Computed values

revPBE gives zinc-blende GaSb (space group F-43m) (+2.4% biaxial strain in the (110) plane, other dimensions held) a calculated band gap of 0.00 eV. In the lab, unstrained GaSb (zinc blende, F-43m) shows a band gap of 0.72 eV (300 K, optical absorption).

PBE0 predicts that InAl2NP2 (space group P3m1, trigonal) (constrained to the GaAl2NP2 lattice) (remark: doubtful: the run may have ended in a false, metastable or unconverged electronic or spin state) has a calculated band gap of 0.36 eV.